Simulation summary

Crystal	Symmetry	observed	Method	Volume [Å^3/atom]
HoGa3	P6_3/mmc, hexagonal	volume = 18.78 Å³/atom (diffraction)	r²SCAN	18.7
RhPd3Pt8	P1	-	r²SCAN	15.1
CaLaNiFeO6	Pc	-	r2SCAN+U	11.1
Li2Mn2N3	C2/m, monoclinic	-	r²SCAN	10.5
CaNi2Zn4	I4/mmm	-	r²SCAN	14.5
Ba2PdGe3	Fmmm, orthorhombic	-	r²SCAN	27.2
TiFePd2	P4/mmm	-	r²SCAN	14.3
Li2CaCeS4	P2/m, monoclinic	-	r²SCAN	21.0
Cu3Ag	C2/m	-	r²SCAN	13.0
Ca11Pd4In9	Cmmm	-	r²SCAN	25.8
Ba3Ag2Sn4	C2/m, monoclinic	-	r²SCAN	33.9
Mn3Sb2	R-3m	-	r²SCAN	19.5
Ba3Ga2SnO8	P-3m1, trigonal	-	r²SCAN	15.4
TaMoC	P3m1, trigonal	-	r²SCAN	13.1
Cs4LiNp3O12	Immm, orthorhombic	-	r²SCAN	17.3
Sc4PtCu3	R-3m	-	r²SCAN	17.1
Li8As2Po	Immm	-	r²SCAN	17.1
C7H12ClNO6	P-1, triclinic	-	r2SCAN+rVV10	8.8
Cs3AsSe4	Pnma, orthorhombic	-	r2SCAN+rVV10	37.6
RhPd5Pt4	C2/m	-	r²SCAN	15.0
CsScGe2Br8	P-3, trigonal	-	r2SCAN+rVV10	32.2
Ba2AlPaO6	Fm-3m	-	r²SCAN	14.2
NiPt6Sn	P4/mmm	-	r²SCAN	15.4
C16H20N2OS	P-1, triclinic	-	r2SCAN+rVV10	9.2